Calculated properties

Crystal; Space group; Case; observed; Functional; Result
Pt1 S6 Sn2; #164; -; -; DFT-PBEsol; electron effective mass m* 0.39 m0
Li1 P1 Se2; #9; (100)-plane biaxial strain: +0.8%; -; DFT-PBE; volume 22 A^3/atom
zinc-blende GaBi; -; ε = +1.6% along [001], all other strain components zero; -; DFT-PBEsol; "energy difference ΔE with respect to the unstrained lattice 1.473 meV per atom; uniaxial stress (tension positive) 0.931 GPa"
Fe11 V1 Y1; #44; -; -; DFT-PBE; net spin moment 1.6 μB per atom
O6 Si2 Ti1; #15; -; -; DFT-r2SCAN; Ti-site bond length averaged over the 6 nearest neighbours 1.982 Å
Sc2Ge2Te5; P-3m1; -1.5% uniaxial strain along [1-100]; -; B3LYP; calculated band gap 1.4 eV
Pb2ZrNbO6; P4mm; -; -; revPBE; average DOS within approximately ±0.2 eV of the Fermi level 0.267 states/eV per atom
AuScF4; Cmmm; -; -; PBE+D3(BJ); formation energy from the elements -2.6 eV atom⁻¹
Mo1 S2 Se1 Te1 W1; -; nanosheet, uniaxially strained by +1.6% along a shortest lattice vector, transverse dimensions unchanged; -; Stillinger-Weber (force field); "energy difference ΔE with respect to the unstrained lattice 2.402 meV per atom; 2D uniaxial stress σ (positive in tension) 1.521 N/m"
ZrTiO4; R-3m; -; ZrTiO4 (alloy, Pbcn): band gap 3.65 eV (diffuse reflectance at room temperature); DFT-r2SCAN; calculated band gap 2.0 eV
Ca1 Cd1 O4 Zn2; #38; biaxially strained by +3% in the (010) plane, cell otherwise fixed; -; PBEsol+SOC; hole effective mass (harmonic mean over directions) 0.550 m0
RuCo3Si4; R3; -2% biaxial strain in the (0001) plane; -; MACE-MPA-0 (machine-learned potential); "energy difference ΔE with respect to the unstrained lattice 12.17 meV per atom; average in-plane stress (σxx + σyy)/2 (tensile > 0) -8.777 GPa"